hexagonal NiFe(112̄0) surface (space group P6̄m2, #187), thickness t = 3.7 Å; PBE; work function: 3.71 eV
manganosite (manganous oxide), (001) facet, thickness t = 11.1 Å; LDA (remark: not the ground state); work function: 2.83 eV
orthorhombic PtNiSi₂(100) surface (space group Pmn2₁, #31), thickness t = 5.2 Å; PBE; work function: 4.80 eV
rhombohedral germanium(II) selenide (space group R3m, #160), 2D sheet, number of layers: 3; LDA (remark: doubtful); work function: 5.01 eV [lab value: GeSe (Pnma): work function = 5.27 eV (photoemission)]
trigonal TaWC(112̄0) surface (space group P3m1, #156), thickness t = 4.6 Å; PBE; work function: 3.47 eV
LiC6 (space group P6/mmm), (10-10) surface, 7.5 Å film; r²SCAN; work function: 5.72 eV
FeCoNi, thin film exposing the (100) face, t_film ≈ 12 Å, surface ∥ parent {0001}_hex, Rh replacing the outermost Co; LDA; work function: 5.41 eV
tetragonal LiCoAs(001) surface (space group P4/nmm, #129), thickness t = 12.1 Å; LDA (remark: doubtful); work function: 3.11 eV
oP10-iron tetraboride(010) surface, thickness t = 5.3 Å; PBE; work function: 5.88 eV
D022 VAl3 (space group I4/mmm), (100) surface, 7.5 Å film; LDA (remark: doubtful); work function: 4.61 eV
RuOCl₂, 2D sheet, in-plane strain εxx = εyy = -1%; LDA+U; work function: 5.88 eV
monoclinic TaNbAl₆(010) surface (space group C2/m, #12), thickness t = 3.8 Å; PBEsol; work function: 4.25 eV
LiZn, thin film exposing the (001) face, around 7 angstroms thick, outermost lithium swapped out for magnesium; r²SCAN; work function: 3.48 eV
B2 YCu(110) surface, thickness t = 9.7 Å; PBE; work function: 3.22 eV
hexagonal Au₂InGa₂(0001) surface (space group P6₃/mmc, #194), thickness t = 19.7 Å; r²SCAN; work function: 4.16 eV
AuCu3-type YIn₃(111) surface (space group Pm3̄m, #221), thickness t = 10.5 Å; LDA; work function: 4.23 eV